Sb on In's site beside a vacancy of Se in free-standing monolayer InSe / rev-vdW-DF2 (remark: not checked against measurements) / binding energy (positive if they attract) (between neutral defects): 0.88 eV
alpha-quartz SiO2 (P3221), interstitial Ir, charge -1, atom: O with 2 Si at 1.77 Å and 1 Ir at 2.05 Å, 2.0 Å from the defect / r²SCAN ΔSCF (remark: such values missed their lab check) / core-level O 1s binding-energy shift (relative to the perfect crystal): -2.26 eV / initial-state part of the O 1s shift (relative to the perfect crystal): -1.23 eV / final-state (screening) part of the O 1s shift (relative to the perfect crystal): -1.03 eV
clean β-Ga2O3(010), reaction GaCl3* + NH3(g) → GaCl3(NH3)* at a top Ga atom (originally bonded to 3 O), 1.37 nm² cell / ωB97M-V//r²SCAN+rVV10 (remark: not checked against measurements; a state may be metastable; the surface is metastable, as it has a lower form) / reaction energy of the ligand's uptake: -0.79 eV
fragmentation pathway [SnCl3Br]⁺ → SnCl3 + [Br]⁺ (gas phase) / ωB97M-V//ωB97X-D3(BJ) (remark: not checked against measurements) / dissociation energy at 0 K: 3.85 eV
product complex for the gas-phase ligand-exchange reaction AlF3 + Al(CH3)3 → Al(CH3)F2 + Al(CH3)2F, singlet / ωB97X-D3(BJ) / Al-F distance (bond that the reaction forms): 1.85 Å / Al-F Mayer bond order (bond that the reaction forms): 0.54
an O vacancy near the interface of amorphous Al2O3 on amorphous InGaZnO4, 5.1 Å into the amorphous Al2O3 from interface 2, total charge +1, reaction: H in the O vacancy → the vacancy + H on a nearby anion / HSE06 (remark: one path at one site in one model; not checked against measurements) / forward barrier: 1.94 eV / reverse barrier: 0.44 eV / reaction energy (final less initial state): 1.50 eV
gas-phase dissociative ionization e⁻ + Hf(NHMe)(OMe)3 → Hf(NHMe)(OMe)2⁺ + OCH3 + 2 e⁻ / B2GP-PLYP-D3(BJ)//ωB97X-D3(BJ) (remark: not checked against measurements) / thermochemical threshold energy at 0 K: 10.88 eV
reaction Ru(EtCp)2(g) + 37/3 O3(g) → Ru(s) + 14 CO2(g) + 9 H2O(g) / r²SCAN+rVV10//rev-vdW-DF2 (remark: this method missed its lab check, putting depositions too far uphill) / electronic reaction energy: -97.48 eV / reaction free energy with each gas at 1 bar (200 °C): -103.47 eV / reaction free energy with each gas at 1 bar (300 °C): -104.82 eV / reaction free energy with each gas at 1 bar (400 °C): -106.15 eV
aqueous oxidation of the Si-B bond of Si(OH)3-BH3⁻ (a cluster model of boron-doped silicon) by peracetic acid, 3 further explicit waters, etchant at 1 mol/L, one-step oxidation / ωB97M-V/SMD//B3LYP-D4 (remark: this method missed its lab check) / Gibbs energy of the reactant complex relative to the separated reactants (25 °C): 16.2 kJ/mol / Gibbs energy of the transition state relative to the separated reactants (Si-O forms, B-O forms, Si-B breaks and O-O breaks, 25 °C): 105.6 kJ/mol / Gibbs energy of the product complex relative to the separated reactants (25 °C): -494.2 kJ/mol
hexagonal LaCu2 (P6/mmm) / RPBE / lattice constant a: 4.396 Å / lattice constant c: 3.906 Å; vs measured: a = 4.346, c = 3.807 Å (diffraction)
a-In–Ga–Zn–O with cation ratio In:Ga:Zn = 1:3:2, O atom (bonded to 1 In, 1 Ga and 1 Zn; 3.67 Å from the defect) at an O vacancy (charge 0; the missing O was bonded to 1 In, 1 Ga and 1 Zn; nearest metals Ga at 1.4 Å, Zn at 1.6 Å, In at 2.4 Å, Ga at 3.1 Å and In at 3.4 Å) / r2SCAN (remark: such values missed their lab check; a learned potential made the glass) / quadrupole coupling C_Q of ¹⁷O: 5.06 MHz / field-gradient asymmetry η: 0.29
bare W(110) surface, surface W atom (bonded to 10 W, and to 3 C of the adsorbate; 0.1 Å above the adsorbate-free surface's top heavy atom) beside intact adsorbed aniline, coverage 0.88 per nm² / RPBE ΔSCF on r²SCAN+rVV10 geometries (remark: its lab check passed, but had no case like this) / core-level W 4f7/2 binding energy (from the Fermi level, calibrated to one measured line): 31.21 eV / core-level W 4f7/2 binding-energy shift (relative to the substrate's own line): -0.18 eV
borophosphosilicate glass (BPSG) with 3 B and 2 P atoms per 14 Si atoms (Si28B6P4O75 cell), reaction P-O + NH3 → P-NH2 + H-O of one molecule with one P-O bond, at one 1.57 Å bond picked as typical, with the attacked P bonded to 4 O, and the leaving O to 1 P and 1 Si at an angle of 138° to the bond / r²SCAN+rVV10 (remark: this method missed its lab check on reaction energies; the glass is a bond-switching model) / free energy of reaction (each gas at 1 bar, 25 °C): 0.84 eV / free energy of reaction (each gas at 1 bar, 400 °C): 1.49 eV / free energy of reaction (each gas at 1 bar, 900 °C): 2.31 eV
AlMe3 adsorbed on bare Si0.5Ge0.5(100), with buckled dimers (p(2×2)), coverage 0.82 per nm², reacted: split into AlC2H6 (on Ge and Si) and CH3 (on Si), 1 Al-C bond opened / r²SCAN+rVV10 (remark: this method missed its lab check; one random arrangement of the alloy; counts from the monomer, though the vapour can be largely dimers) / reactive adsorption energy from the gas (negative if exothermic): -2.45 eV
fluorine transfer from TiNF* to the N/Ti-terminated TiN(100) surface to give TiN* and F* / rev-vdW-DF2 (remark: this method missed its lab check) / activation barrier from the adsorbed reactant: 1.72 eV
clean gold (111) surface, ordered monolayer of the thiol C6HF5S (R-SH → RS* + ½ H2, R = pentafluorophenyl), 3.43 molecules per nm², 2 per cell / optB88-vdW on rev-vdW-DF2 geometries (remark: not checked against measurements; without the metal adatoms that real thiolates bind; without the herringbone reconstruction) / reaction energy per molecule (from the uncoated surface and the gas, negative if favourable): -0.97 eV
R-stacked 2L-WSe2 halfway along the sliding coordinate connecting the AbA BcB and AbA CaC states, sites lettered from the bottom, anions in capitals, doped by two symmetric gates, carriers at 300 K, atoms held fixed / LDA (remark: not checked against measurements) / electronic free energy relative to AbA BcB stacking with 3×10¹³ electrons per cm²: 18.41 meV per unit cell
gaseous Al(acac)2, name: bis(acetylacetonato)aluminium / ωB97M-V//ωB97X-D3(BJ) (remark: not checked against measurements; a ground state's spin is unsure; spin-contaminated) / adiabatic electron affinity: 1.10 eV / anion vertical detachment energy: 1.39 eV
cubic Ir (Fm-3m), substitutional Zn on the Ir site at the (111) intrinsic stacking fault / RPBE on r²SCAN geometries (remark: not checked against measurements) / segregation energy (on the site nearest the fault plane, negative if bound): -0.288 eV
amorphous In-Ga-Zn oxide (In:Ga:Zn = 1:3:6), Ga atom (bonded to 4 O; 2.40 Å from the defect) at interstitial H (charge -1; as H on metal; nearest metals Zn at 1.6 Å, Ga at 2.4 Å, Zn at 2.8 Å, Zn at 2.9 Å and Zn at 3.0 Å) / r2SCAN (remark: not checked against measurements; a learned potential made the glass; usually not the lowest form at this charge; without the cell's charged background, about 0.2 eV higher per unit of positive charge; with the core hole its sign may differ) / initial-state Ga 1s binding-energy shift (relative to its element's mean in the defect-free film): -0.09 eV / initial-state Ga 1s binding-energy shift (relative to the same atom without the defect): 0.08 eV
Ge (Fd-3m) with Al on 1.56% of the Ge sites (6.8×10²⁰ cm⁻³), periodic array of neutral dopants, at the undoped r2SCAN lattice, no spin-orbit coupling, conduction band edge taken at L / LAK on r²SCAN geometries (remark: not checked against measurements) / band velocity relative to the undoped band's (corrected for the array's band folding, at the Fermi surface): 0.99 / spectral weight kept by the unfolded band (at the Fermi surface): 96 % / share of the band on Al (at the Fermi surface): 1.8 % / share of the band on the replaced atom before doping (at the Fermi surface): 1.6 %
fcc Cu(111)/O/hcp Ru(0001) interface (6.8 interlayer atoms/nm²), listed from the bottom up, matched at 13:12 surface cells, strained by up to 1.4%, each crystal's close-packed rows turned from the last one's by 16° / r2SCAN (remark: an idealized interface; a lower structure may exist) / net Bader charge per area of the O: -7.0 e/nm²
bare amorphous InGaZnO4, C atom (bonded to 3 H and C; C-C 1.53 Å; 0.3 Å below the adsorbate-free surface's top heavy atom) of intact adsorbed GaEt3, coverage 0.86 per nm² / PBEsol ΔSCF on r²SCAN+rVV10 geometries (remark: its lab check passed, but had no case like this; one small patch, and a learned potential made the glass; partly dissociated, with a bond stretched by over 18%; at best metastable, as a reacted form is lower) / core-level C 1s binding energy (from the vacuum level of the adsorbate-free surface, calibrated to one measured line): 290.16 eV
triply charged cation [TiCl(H2O)5]³⁺ in water, octahedral, singlet / ωB97M-V/SMD//B3LYP-D4 with no outer waters / intrinsic atomic orbital charge on Ti: 1.53 e / intrinsic atomic orbital charge on the Cl ligand: -0.19 e / mean intrinsic atomic orbital charge per water ligand: 0.33 e / intrinsic atomic orbital charge on the most positive H: 0.479 e